W₃MoS₈ [P-6m2, #187], biaxial ε_∥ = -4.5%, (0001) plane by DFT (r2SCAN) -> calculated smallest valence-to-conduction band gap at the same k-point 2.127 eV [experiment: Mo0.25W0.75S2 (alloy, P63/mmc): optical gap 1.9 eV (1 layer, reflectance contrast at room temperature)]
BaSrHf₂O₆ [P4/mmm, #123], P4/mmm ordered phase, 67% dissimilar pairs by SCAN (remark: doubtful: it includes the strain energy of another functional's geometry) -> ΔE relative to the Fm-3m configuration -2.192 meV/atom